Simulation summary

crystal & symmetry & case & method & remark & result & lab value \\
\hline
Hg2Mg & - & slab model of the (001) surface, ≈14-Å-thick layer, indices in the ordered crystal's lattice basis & revPBE & - & WF 3.9 eV & - \\
Ti2TaNbAl12 & Pmmm & neutral Al vacancy (site 6 of 6), 32-atom cell & DFT (r2SCAN) & - & average nearest-neighbor outward relaxation at the defect site -0.036 angstrom; maximum host-atom displacement 0.076 angstrom & - \\
fluorite-type cobalt disilicide & - & (111) slab, d_slab = 12.3 Å & WC & doubtful: it includes the strain energy of another functional's geometry & surface energy per unit area 1.7 J/m^2 & - \\
orthorhombic nickel monosilicide & Pnma, No. 62 & - & DFT (PBE) & - & cell volume per atom 12 Å3/atom & volume = 12.15 Å³/atom (diffraction) \\
ordered Sn0.25Si0.5Ge0.25O2 & P1, No. 1 & - & DFT (PBEsol) & - & ε(0) 5 & - \\
Hf2P2S & P-3m1, No. 164 & (10-11) slab, d_slab = 12.4 Å & WC & - & WF 4.9 eV & - \\
Ge2PBr & Pmn21 & - & HSE06@PBE & - & calculated minimum vertical band gap 1.702 eV & - \\
Rh2S3 (dirhodium trisulfide) & - & slab model of the (0001) surface, thickness ≈ 8 Å, Al substituted for the outermost Rh & HSE06@PBE & - & calculated minimum vertical band gap 2.210 eV & - \\
fergusonite YNbO4 & C2/c & (010) surface, 5.5 Å film & DFT (r2SCAN) & - & CBM depth below vacuum 2.8 eV & - \\
ordered PdGe0.5Si0.5 & P2_1, No. 4 & (100) slab, d_slab = 9.9 Å & DFT (PBEsol) & - & average DOS within approximately ±0.2 eV of the Fermi level 0.355 states/eV per atom & - \\
NiPd & R-3m, No. 166 & - & DFT (PBE) & - & average DOS within approximately ±0.2 eV of the Fermi level 1.625 states/eV per atom; average Fermi velocity 2.797 10⁵ m/s; spin polarisation near the Fermi level -77.76 % & - \\
CoNiPd & P3m1, No. 156 & (11-20) slab, d_slab = 5.2 Å & DFT (PBEsol) & - & WF 4.6 eV & - \\
BiNa2O6V & R3, No. 146 & - & mBJ & doubtful & electron effective mass 0.93 m₀ & - \\
ordered Ga0.2Al0.8P & Imm2, No. 44 & (100) slab, d_slab = 7.7 Å & DFT (PBEsol) & - & surface energy per unit area 1.0 J/m^2 & - \\
InNi2Sc2 & P4/mbm, No. 127 & - & PET-OMat-S (machine-learned potential) & - & formation energy per atom -0.5 eV per atom & - \\
TiMoN2 & P-3m1 & - & DFT (PBEsol) & - & cell volume per atom 10 Å3/atom & - \\